First-principles data

At the r²SCAN level, ZrSiC2 (space group P3m1) (remark: doubtful) shows a mean electron mass of 0.26 m_e.
At the r²SCAN level, Sr2OPo (space group P4/nmm) (+1.5% shear strain between [001] and [110]) shows an energy relative to the unstrained cell of 0.310 meV/atom and a shear stress of 0.235 GPa.
According to r²SCAN, corundum-type In2O3 (-1.5% biaxial strain in the (11-20) plane) has a lattice constant a of 5.465 Å, a lattice constant c of 14.34 Å, a density of 7.351 g/cm³, a mean distance to the nearest neighbour of 2.114 Å, a shortest distance from In to its first shell of neighbours of 2.113 Å and a longest distance from In to its first shell of neighbours of 2.262 Å. Experiment gives unstrained In2O3 (rhombohedral, R-3c) a = 5.478, c = 14.51 Å. Experiment gives unstrained In2O3 (α, corundum, R-3c) a density of 7.3115 g/cm³.
At the DD-r²SCANH level, PdO2 (space group P-3m1) (on the lattice of NiO2) shows a computed band gap of 2.13 eV.
According to HSE, SrTlSCl (space group R3m) (remark: doubtful: it includes the strain energy of another functional's geometry) has an energy of formation of -1.70 eV/atom.
At the PET-OMAD-S (machine-learned potential) level, PdPtSr2 (space group Fm-3m) shows an energy of formation of -0.57 eV/atom.
At the LDA level, AlRu2Si (space group Fm-3m) (+1% uniaxial strain along [110], other dimensions held) shows a density of states within about 0.2 eV of the Fermi level of 0.447 states/eV per atom and a mean Fermi velocity of 5.905 10⁵ m/s.
At the r²SCAN+SOC level, WNbTi2N2 (space group P4mm) shows an energy of formation of -0.61 eV/atom.
According to r²SCAN+SOC, Pd4Si (space group Cmmm) has an energy of formation of -0.47 eV/atom.
According to HSE, SnCa6O8 (space group Fm-3m) (at 3 GPa) has a volume of 14.1 Å³/atom.
According to r²SCAN, Ta2Se (space group P4/nmm) (+2% biaxial strain in the (001) plane) has a density of states within about 0.2 eV of the Fermi level of 0.536 states/eV per atom.
According to GGA-PBEsol, MgCdZn2SeS3 (space group Cm) has an energy of formation of -0.88 eV/atom.
At the GGA-PBEsol level, TaMg2O3 (space group C2/m) (remark: doubtful: it relaxed to a cell whose proportions differ from the given one's by over 8%) shows a density of states within about 0.4 eV of the Fermi level of 0.316 states/eV per atom and a highest zone-centre vibration of the computed cell of 533.8 cm⁻¹.
At the GGA-PBEsol level, In2MgSeS3 (space group P1) (+2.4% uniaxial strain along [100]) shows a volume of 25.7 Å³/atom.
According to r²SCAN+D3(BJ)+SOC, Ti2TaRe3 (space group P3m1) has a density of states within about 0.2 eV of the Fermi level of 0.643 states/eV per atom.
According to r²SCAN, Al5NbTi2 (space group I4/mmm) has an elastic constant C33 of 214.8 GPa, an elastic constant C44 of 115.1 GPa, a Poisson's ratio (Hill average) of 0.230, a longitudinal speed of sound in a polycrystal of 7.529 km/s, a transverse speed of sound in a polycrystal of 4.459 km/s and an elastic Debye temperature of 585.4 K.
According to GGA-PBEsol, GaCuPtMg (space group F-43m) (remark: without LO-TO splitting) has a top optical phonon of 298 cm-1.
At the GGA-PBEsol level, Sr5EuMg2Ag4 (space group I4/mmm) shows an elastic constant C13 of 23.23 GPa, an elastic constant C33 of 34.56 GPa, an elastic constant C44 of 19.44 GPa, a largest spin moment on one atom of 6.875 μB, a Poisson's ratio (Hill average) of 0.289 and a longitudinal speed of sound in a polycrystal of 3.100 km/s.
According to LDA, PtRuTiHfSb2 (space group Cc) (remark: doubtful: it includes the strain energy of another functional's geometry) has an energy of formation of -0.79 eV/atom.
At the GGA-PBEsol level, Cr2P2O7 (space group C2/m) (remark: not the ground state; doubtful: two programs disagree under PBEsol) shows a largest spin moment on one atom of 3.192 μB.
At the LDA level, Zn4MgS5 (space group I-4m2) shows an energy of formation of -1.01 eV/atom.
At the HSE level, CaScCu2Pb2 (space group P-3m1) (+0.5% biaxial strain in the (0001) plane) (remark: doubtful) shows an energy relative to the unstrained cell of 0.482 meV/atom.
According to N12, AlGa2ScN4 (space group Pmm2) has a bulk modulus of 179 GPa.
At the optB88-vdW level, SnPd2Mg2 (space group Immm) shows a volume of 19.6 Å³/atom.
At the r²SCAN level, Ga4AsBi3 (space group I-42m) shows a volume of 29.4 Å³/atom.
At the LDA level, GeSi5N8 (space group F-43m) (+1.6% uniaxial strain along [111], other dimensions held) shows a computed smallest direct gap of 3.298 eV.
According to r²SCAN+rVV10, TiHfSe2Te2 (space group Pm) (+1.5% biaxial strain in the (100) plane) has a density of states within about 0.2 eV of the Fermi level of 0.280 states/eV per atom, an energy relative to the unstrained cell of 4.118 meV/atom and a mean in-plane stress, positive in tension of 1.672 GPa.
At the HISS level, AlTlSSe (space group Pm) shows a computed band gap of 1.07 eV.
According to r²SCAN, Cd5SSe2Te2 (space group R3m) has a volume of 24.4 Å³/atom.
According to GGA-PBEsol, NiSi2 (space group Cmce) has a volume of 12.6 Å³/atom. Experiment gives NiSi2 (Fm-3m) a volume of 13.17 Å³/atom (diffraction).
According to PET-OMAD-S (machine-learned potential), RuIrCaGe2 (space group I-4m2) has a volume of 17.7 Å³/atom.
According to rVV10, GaAlS2 (space group Cm) has a volume of 22.5 Å³/atom.